Calculated properties

GGA-PBEsol predicts that Ca2ZnO2Cl2 (I4/mmm) has a V/N of 16 A^3/atom.
r²SCAN gives HfNb3O8 (Pmm2) (remark: doubtful) a DOS within ~0.4 eV of E_F of 0.747 states/eV per atom.
GGA-PBEsol gives Y4In4AlGaN10 (Pm) (remark: doubtful) a directionally averaged hole effective mass (harmonic mean) of 0.746 m0.
GGA-PBEsol predicts that Ge3Si3N8 (Cc) (-1.5% biaxial strain in the (100) plane) has a V/N of 11 A^3/atom.
DFT-LDA gives CoNiAu2Sn4 (P2/m) (+1% biaxial strain in the (100) plane) a calculated E_g of 0.0 eV.
PET-OMat-S (machine-learned potential) gives Na5Cl4Br (R-3m) a V/N of 24 A^3/atom.
DFT-LDA predicts that NaLi3H4 (Pmmm) (+1.5% biaxial strain in the (100) plane, other dimensions held) has a calculated lowest direct bandgap of 3.139 eV.
MACE-MPA-0+D3(BJ) (machine-learned potential) gives InF3 (Pm-3m) (-3% biaxial strain in the (110) plane) a V/N of 18 A^3/atom. In experiments on unstrained InF3 (R-3c), the volume is 15.19 Å³/atom (diffraction).
revPBE+D3(BJ)+SOC predicts that Mg5In (P-62m) (remark: doubtful) has a DOS within ~0.2 eV of E_F of 0.455 states/eV per atom.
MACE-MPA-0 (machine-learned potential) predicts that VTa (Cmmm) has a V/N of 16 A^3/atom.
EAM (force field) predicts that TiWAl2Co2 (C2221) has a bulk modulus B_0 of 144 GPa.
r²SCAN gives GaSb (I-4m2) (at 0.5 GPa) a dilatation ΔV/V of -0.805 %.
revTPSS gives Pb2HfSnO6 (P4/mmm) (at 20 GPa) a V/N of 13 A^3/atom.
GGA-PBEsol predicts that AuFeTe2 (Cm) (+3% uniaxial strain along [100]) has a longest Fe–neighbour distance in the first coordination sphere of 2.555 Å and a mean strain normal to the load axis of -1.261 %.
PET-OMat-S+D3(BJ) (machine-learned potential) predicts that TaNb2VO10 (Pm) (-1.5% biaxial strain in the (001) plane) has an energy difference ΔE with respect to the unstrained lattice of 4.125 meV per atom and a mean in-plane stress σ_∥ (positive = tensile) of -3.304 GPa.
r²SCAN+rVV10 gives La2PbHfO6 (R-3) a V/N of 16 A^3/atom.
PET-OMat-S (machine-learned potential) predicts that CuGe2 (I4/mmm) has an energy difference ΔE with respect to the Fmmm phase of 142.4 meV per atom.
GGA-PBEsol predicts that NaSi2N3 (Cmc21) (-0.8% uniaxial strain along [010]) has a longest Si–neighbour distance in the first coordination sphere of 1.766 Å and a mean strain normal to the load axis of 0.186 %.
MACE-MPA-0 (machine-learned potential) predicts that Sc2AlBiO6 (R3) (remark: without LO-TO splitting) has a highest optical phonon frequency at Γ of 623 cm⁻¹.
GGA-PBEsol gives Hf2ZrMoN4 (P3m1) (at 5 GPa) a DOS within ~0.2 eV of E_F of 0.396 states/eV per atom.
r²SCAN gives Na2LiAlH6 (Fm-3m) (-2% uniaxial strain along [110]) (remark: doubtful) a directionally averaged hole effective mass (harmonic mean) of 0.633 m0.
r²SCAN gives Mg3SbBi (P3m1) (+1.6% biaxial strain in the (0001) plane) (remark: doubtful: the k-points may have missed a band edge, or a crossing of bands) a calculated E_g of 0.4 eV.
GFN1-xTB (tight binding) gives Si2CGe (Pmn2_1) (+0.75% biaxial strain in the (001) plane) a DOS within ~0.2 eV of E_F of 0.053 states/eV per atom, an energy difference ΔE with respect to the unstrained lattice of 1.002 meV per atom and a mean in-plane stress σ_∥ (positive = tensile) of 1.353 GPa.
GW (G0W0@PBE) predicts that AlGaAs2 (P-4m2) (on the lattice of AlGaP2) has a calculated lowest direct bandgap of 1.919 eV.